First-principles data

HSE06 run on (100) EuHBr surface [P4/nmm], 4.1 Å film finished: magnetic moment per atom = 2.33 μB/atom
LDA run on ordered Cu2GeSTe0.5Se1.5 [P1] finished: DOS within ~0.4 eV of EF = 0.298 states/eV per atom
HSE06 run on Al4Co2TaTi [P4mm] finished: DOS within ~0.4 eV of EF = 0.420 states/eV per atom
PBEsol run on AlGa4InSb6 [Cm] finished: E_f = -0.10 eV atom⁻¹
HISS run on Sn3CdTe4 [P4/mmm], Cu(Sn) (site 1 of 2), 1 in 12 finished: DOS within ~0.4 eV of EF = 0.194 states/eV per atom
PBEsol run on rutile VO2 finished: E_f = -2.46 eV atom⁻¹ [measured: formation enthalpy -713 kJ/mol, or -2.46 eV/atom (tetragonal)]
HSE06 run on ordered CuAlS0.5Te1.5 [C2] finished: electron effective mass m* = 0.21 m₀
HISS run on RuNi3Cu2 [P3m1], (11-20) surface, 6.3 Å film finished: computed band gap = 0.00 eV
BEEF-vdW run on ordered Mg1.5Zn0.5Au [P4/mmm], neutral V(Au), 24-atom cell finished: DOS within ~0.4 eV of EF = 0.307 states/eV per atom
r2SCAN run on RuIn3 [P42/mnm], (100) surface, 14.0 Å film finished: average nearest-neighbor distance = 2.667 Å, slab thickness between the outermost nuclei = 12.39 Å, smallest interatomic separation = 2.546 Å
r2SCAN run on Fe3V2Ta [P4/mmm], neutral v(V), 24-atom cell, from the pure elements (remark: doubtful: the cells may be in different spin or electronic states, so their differences needn't come from the stated change) finished: defect formation enthalpy ΔHf = 3.14 eV
LDA run on (100) AlCuAg surface [I4mm], 6.3 Å film finished: vacuum work function = 4.28 eV
HSE06 run on SnCdKCs [Amm2], neutral V(K), 32-atom cell finished: computed maximum gap around the Fermi energy = 0.283 eV, total magnetic moment per cell = 1 Bohr magnetons, maximum spin magnetic moment on a single atom = 0.101 Bohr magnetons
r2SCAN+D3(BJ) run on Mo3TaSe8 [Imm2], Sc(Mo) (site 2 of 2), 1 in 6 finished: unit cell dimension a = 3.397 Å, b-axis length = 25.60 Å, length of lattice vector c = 5.889 Å, average distance from the dopant site to its 6 nearest neighbors = 2.622 Å, relative change in volume per atom = 2.540 %
vdW-DF-C09 run on (110) GaBaLiP2 surface [C2/m], 7.6 Å film (remark: doubtful: it includes the strain energy of another functional's geometry) finished: surface formation energy = 1.17 J/m2
OFR2 run on L12 Pt3Ti [Pm-3m], In(Pt), 8.33% In finished: DOS within ~0.4 eV of EF = 1.028 states/eV per atom
r2SCAN run on CuYbSb2 [P4/nmm] finished: V/N = 22.7 Å³/atom
WC run on AlAu3Pd4 [I4/mmm] finished: DOS within ~0.2 eV of EF = 0.202 states/eV per atom
LDA run on AuLiH2 [R-3m] (remark: doubtful: it includes the strain energy of another functional's geometry) finished: E_f = -0.32 eV atom⁻¹
HSE06 run on VCaNaO4 [Cmcm], Zr(V), 1 in 4 (remark: doubtful: it includes the strain energy of another functional's geometry) finished: substitution energy E_sub = 2.36 eV
r2SCAN run on AlCoHf [P31m], neutral V(Co) (6-fold site), 27-atom cell finished: DOS within ~0.4 eV of EF = 0.637 states/eV per atom
PBEsol run on Nb2MoW3Cr2N4 [I4mm] finished: DOS within ~0.4 eV of EF = 0.499 states/eV per atom, spin polarization near the Fermi level = 21.91 %, maximum spin magnetic moment on a single atom = 1.866 Bohr magnetons, enthalpy of mixing ΔH_mix from the P4mm end members NbMo2CrN2 and NbW2CrN2 = -4.470 meV atom⁻¹
AM05 run on SrLaPt2As2 [P-3m1], (11-20) surface, 6.4 Å film finished: vacuum work function = 3.58 eV
vdW-DF-C09 run on IrRhPt4Al8 [P2/m] finished: DOS within ~0.4 eV of EF = 0.165 states/eV per atom
LDA run on GaSn6Ge8C3 [Cm], close pair finished: DOS within ~0.4 eV of EF = 0.130 states/eV per atom
PBEsol run on Fe2GaSi [P4/mmm], neutral Fe vacancy, 32-atom cell finished: DOS within ~0.4 eV of EF = 0.842 states/eV per atom, spin polarization near the Fermi level = -17.30 %, maximum spin magnetic moment on a single atom = 0.747 Bohr magnetons
TM run on PtGeTe [Pca21] (remark: doubtful: it includes the strain energy of another functional's geometry) finished: E_f = -0.46 eV atom⁻¹
PBEsol run on SnIn [Pmmn], Zn(In), 25% Zn finished: DOS within ~0.4 eV of EF = 0.474 states/eV per atom
HSE06 run on ordered W0.5Mo0.5S0.5Te1.5 [Cm] finished: computed maximum gap around the Fermi energy = 0.590 eV, computed HOMO-LUMO energy gap ΔEHL = 0.590 eV
HSE06 run on (001) VYO3 surface [Pnma], 7.8 Å film (remark: doubtful) finished: computed band gap = 2.20 eV [measured: bulk VYO3 (perovskite, Pnma): band gap 1.7 eV (single crystal, RIXS at O K edge)]
r2SCAN run on Cu3Ge [I4/mmm], (100) surface, 7.3 Å film finished: surface formation energy = 1.31 J/m2
r2SCAN run on Sc5Sb2P2Se [C2/m] finished: mean separation ⟨d⟩ between antimony and its 6 closest neighbors = 2.864 Å, mean separation ⟨d⟩ between phosphorus and its 6 closest neighbors = 2.722 Å